Calculated properties

compound, symmetry, system, observed, method, remark, result
WZ aluminium arsenide, -, "[0001] axis strained by +2.4%, remaining dimensions unchanged", "unstrained AlAs (zinc blende, F-43m): smallest direct gap = 2.9 eV (photoresponse of surface barrier contact)", RS-DDH, -, calculated E_g (direct) 2.361 eV
molybdenum digermanide, #180, -, -, GGA-PBEsol, without LO-TO splitting, highest optical phonon frequency at Γ 252 cm⁻¹
Cd3Mg2S5, R3m, -, -, r2SCAN meta-GGA, -, density 3.731 g/cc; mean nearest-neighbour distance 2.493 Å; a-axis length 4.096 Å; lattice parameter c 50.19 Å; mean bond length between the Mg site and its 4 nearest neighbours 2.473 Å
LiLaTe2, R-3m, -, -, GGA-PBEsol, -, directionally averaged hole effective mass (harmonic mean) 0.604 m_e; G_VRH 16.63 GPa; Young's modulus (Voigt–Reuss–Hill average) 42.73 GPa; C11 61.62 GPa; C12 21.60 GPa
intermetallic Nb5Mo, #65, under uniaxial strain of -2.4% in the [010] direction, -, MACE-MPA-0 (machine-learned potential), -, lowest q = 0 optical phonon frequency ν_opt (minus sign if imaginary) 125.1 cm⁻¹
cadmium magnesium sulfide (Cd2Mg5S7), #160, -, -, GGA-PBEsol, -, bulk modulus 59 GPa
Mg3BAsO3, #194, -, -, PET-OMAD-S+D3(BJ) (machine-learned potential), -, C11 -15.67 GPa; C12 273.3 GPa; C13 34.41 GPa; C33 149.9 GPa; C44 70.09 GPa
CrFeCoGaC, #47, -, -, r2SCAN meta-GGA, -, V/N 11.0 Å³/atom
silicon mononitride, #58, -, -, PET-OMat-S (machine-learned potential), -, formation enthalpy -0.89 eV atom⁻¹
palladium germanide (Pd3Ge), #140, -, -, HSE06 hybrid DFT, -, DOS within ~0.4 eV of E_F 0.190 states/eV per atom
intermetallic Ag2Zn, #139, -, -, GGA-PBEsol, -, calculated bandgap 0.00 eV
ordered Cs1.5Rb0.5Te, #115, at 0.5 GPa, -, HSEsol, -, calculated bandgap 2.49 eV
Ni2Fe3, Immm, -, -, r2SCAN meta-GGA, doubtful: it relaxed to a cell whose proportions differ from the given one's by over 8%, longitudinal sound speed in the polycrystalline material 5.674 km/s; isotropic aggregate V_S 2.751 km/s; Debye characteristic temperature from elastic data 408.5 K
nickel zinc germanide (Ni2ZnGe), #225, -, -, rSCAN, -, formation enthalpy -0.23 eV atom⁻¹
Pd5AgSi, P4/mmm, -, -, PET-OMat-S (machine-learned potential), -, bulk modulus 141 GPa
ZrTiGe2O8, Immm, at 5 GPa, -, SCAN0, -, V/N 10.1 Å³/atom
In3GaN2As2, #8, -, -, HSE06 hybrid DFT, -, V/N 19.8 Å³/atom
chalcopyrite copper thiogallate, -, -, volume = 18.72 Å³/atom (diffraction), r2SCAN+D3(BJ)-ATM, -, V/N 18.4 Å³/atom
Cd2Sn2S3Se, R3m, -, -, PET-OMAD-S (machine-learned potential), -, G_VRH 23.60 GPa; Young's modulus (Voigt–Reuss–Hill average) 63.12 GPa; C11 93.34 GPa; C12 45.50 GPa; C13 53.82 GPa; C33 89.03 GPa
ZnIn6SiN8, #111, -, -, r2SCAN meta-GGA, -, density 6.559 g/cc; mean nearest-neighbour distance 2.000 Å; a-axis length 4.836 Å; lattice parameter c 9.684 Å; mean bond length between the In site and its 4 nearest neighbours 2.161 Å
ordered AlP0.5Sb0.5, #160, -, -, GGA-PBEsol, -, lowest q = 0 optical phonon frequency ν_opt (minus sign if imaginary) 41.38 cm⁻¹
calcium pyrotantalate, #2, at the lattice parameters of Ca2V2O7, -, GGA-PBEsol, -, lowest q = 0 optical phonon frequency ν_opt (minus sign if imaginary) 47.66 cm⁻¹; mean electronic dielectric constant ε_∞ 3.816; mean long-wavelength refractive index 1.953
intermetallic Mo2CuGa, #47, at the lattice parameters of V2CuGa, -, PET-MAD-S 1.6 (machine-learned potential), without LO-TO splitting, highest optical phonon frequency at Γ 288 cm⁻¹
beryllium silver tin selenide (BeAg2SnSe4), #121, -, -, GGA-PBEsol, -, C33 87.16 GPa; C44 24.12 GPa; isotropic Poisson ratio (VRH) 0.360; longitudinal sound speed in the polycrystalline material 3.816 km/s; isotropic aggregate V_S 1.783 km/s; Debye characteristic temperature from elastic data 207.7 K
calcium tin antimonide (Ca2SnSb2), #71, -, -, GGA-PBEsol, -, formation enthalpy -0.73 eV atom⁻¹
thallium potassium fluoride (TlKF2), #166, -, -, CAM-B3LYP, -, calculated E_g (direct) 7.691 eV
Zn2SnSiSbP3, #1, -, -, HSE06 hybrid DFT, -, formation enthalpy -0.22 eV atom⁻¹
manganese hexafluorozirconate, #225, at the lattice parameters of MnTiF6, -, GGA-PBEsol, -, maximum spin magnetic moment on a single atom 4.224 μ_B
In3AsS3, #8, under uniaxial strain of +1.5% in the [001] direction, -, r2SCAN meta-GGA, -, V/N 28.4 Å³/atom
intermetallic Zr4AuCu, #65, -, -, HSE06 hybrid DFT, without LO-TO splitting, highest optical phonon frequency at Γ 220 cm⁻¹
scandium tantalum niobium oxide (Sc2TaNbO8), #5, -, -, SevenNet-0 (machine-learned potential), -, formation enthalpy -3.09 eV atom⁻¹
ordered ZnSe0.5Te0.5, #156, -, "ZnSe0.5Te0.5 (alloy, F-43m): band gap = 2.3 eV", DFT-LDA, -, calculated E_g (direct) 0.471 eV